First-principles data

DD-PBE0 gives C7H8O in P21 a calculated smallest direct gap of 6.949 eV.
r2SCAN meta-GGA predicts that tetragonal SiGe4C3 in I-42m (+4.5% biaxial strain in the (100) plane) has a calculated smallest direct gap of 0.322 eV.
r2SCAN meta-GGA predicts that lakargiite (ZrCaO3) (-1.6% uniaxial strain along [010]) has a calculated smallest direct gap of 4.515 eV.
r2SCAN+rVV10 gives monoclinic SnS in P2_1/m (+2% biaxial strain in the (001) plane, other dimensions held) a calculated smallest direct gap of 1.057 eV. Experimentally, unstrained SnS (orthorhombic puckered-layer (Pmcn), Pnma) has a smallest direct gap of 1.28 eV (300 K, polarized reflection/transmission).
HSE06 hybrid DFT predicts that tetragonal GeIn2Te4 in I-4 has a calculated smallest direct gap of 1.680 eV and a hole mass (harmonic mean over directions) of 0.557 m_e.
BEEF-vdW gives C10H5ClO3 in P-1 a calculated smallest direct gap of 2.371 eV.
GGA-PBEsol gives KLiPb2S3 in Cm a calculated smallest direct gap of 1.554 eV.
WC predicts that cubic CoNbSi in F-43m has a calculated smallest direct gap of 1.151 eV.
rVV10 predicts that rhombohedral Sb2SSe2 in R3m has a calculated smallest direct gap of 0.280 eV. Measurements on Sb2SSe2 (alloy, Pnma) find a band gap of 1.25 eV (nanostructure, optical absorption).
GGA-PBEsol predicts that monoclinic Mg3SrSiN4 in Cm has a calculated smallest direct gap of 1.773 eV.
GW (G₀W₀@PBE) gives orthorhombic ZrGeO4 in Cmmm a calculated smallest direct gap of 2.994 eV.
r2SCAN meta-GGA predicts that trigonal AgScO2 in P3m1 has a calculated smallest direct gap of 2.333 eV.
HSE06 hybrid DFT gives CsAgS3 in C2/c (+2% biaxial strain in the (001) plane, other dimensions held) a calculated smallest direct gap of 2.753 eV, a hole mass (harmonic mean over directions) of 3.817 m_e, an energy relative to the unstrained cell of 1.294 meV/atom and a mean in-plane stress, positive in tension of 0.401 GPa.
DD-PBE0 gives monoclinic ordered YCuSe0.75S0.25Te in Pm a calculated smallest direct gap of 1.997 eV.
DFT-LDA predicts that monoclinic PdTeBr in C2/m has a calculated smallest direct gap of 0.744 eV.
rVV10 predicts that triclinic C16H22N2O4S in P1 has a calculated smallest direct gap of 1.854 eV.
HSE06+D3(BJ) predicts that trigonal ordered Hf0.8Ti0.2S0.2Se1.8 in P3m1 has a calculated smallest direct gap of 0.614 eV and a hole mass (harmonic mean over directions) of 0.375 m_e.
DD-r2SCANH gives triclinic C7H5Br2NO2 in P-1 (-3% uniaxial strain along [001], other dimensions held) a calculated smallest direct gap of 5.003 eV.
r2SCAN0 predicts that triclinic ordered CuScSeTe0.5S0.5 in P1 (on the lattice of Cu2Al2Se2TeS) has a calculated smallest direct gap of 2.854 eV.
HSEsol gives Pb2BiSbTe5 in P1 a calculated smallest direct gap of 0.995 eV.
B1WC predicts that rhombohedral InCaAsS in R3m has a calculated smallest direct gap of 1.375 eV.
GGA-PBEsol predicts that rhombohedral ordered K0.5Na0.5Sr0.5Ca0.5Cl3 in R3 (on the lattice of KNaSrCaBr6) has a calculated smallest direct gap of 4.939 eV.
evGW0@PBEsol predicts that tetragonal HgPdCs2Br6 in I4/mmm has a calculated smallest direct gap of 2.566 eV.
r2SCAN0 predicts that tetragonal ordered AgAl0.5Ga0.5Se2 in I-4 has a calculated smallest direct gap of 2.780 eV and a median energy of the optical transitions of 7.142 eV.